Simulation summary

With WC, we obtain for LaCo2P2 in #139 (with the lattice vectors of LaCo2B2) a density of states within about 0.2 eV of the Fermi level of 0.860 states/eV per atom and a largest spin moment on one atom of 0.000 μB. Experimentally, unstrained LaCo2P2 (tetragonal ThCr2Si2-type, I4/mmm) has an ordered moment of 0.44 μB (for Co, neutron powder diffraction).
Calculations on Ru4Pd3 in #146 (under 10 GPa) with GGA-PBE yield a density of states within about 0.2 eV of the Fermi level of 1.235 states/eV per atom.